Simulation summary

Crystal	Space group	System	Theory	Result	experimental value
rhombohedral RbLi6BiO6	R-3m	neutral V_Li center, supercell size: 28 atoms, reference: pure elements	GGA-PBE	formation enthalpy 4.21 eV	-
NiAl	-	thin (110)-oriented layer, about 8 Å thick, with germanium in place of the outermost aluminum	GGA-PBEsol	mean density of states in a window of roughly ±0.2 eV centred on EF 0.556 states/eV per atom	-
α-CuInSe2	-	(110) slab, 6.2 Å slab	LDA	electron affinity 4.40 eV	CuInSe2 (chalcopyrite, I-42d): electron affinity = 4.58 eV (300 K)
rhombohedral ordered Sc0.75Al0.25N	R-3m	neutral V_N center (next to 6 Sc), supercell size: 32 atoms, reference: pure elements	r2SCAN+D3(BJ)-ATM	formation enthalpy 4.48 eV	-
β-Mn2V2O7	C2/m	-	LDA	maximum site-projected spin moment 3.518 Bohr magnetons	Mn2V2O7 (alpha, triclinic, P-1): ordered moment = 5.19 μB (single crystal, for Mn, 4 K, single-crystal neutron diffraction refinement)
tetragonal BaEuTi2O6	I-42m	-	MACE-MPA-0 (machine-learned potential)	cell volume per atom 12.7 A^3/atom	-
tetragonal NaYZnN2	I4mm	-	GGA-PBE	electron band mass 0.68 mₑ	-
rock-salt HfN	-	(001) slab, 4.5 Å slab	GGA-PBE	average nearest-neighbor distance ⟨dNN⟩ 2.249 Å; z_max − z_min of the slab's atomic positions 2.384 Å; separation of the closest pair of atoms 2.249 Å	-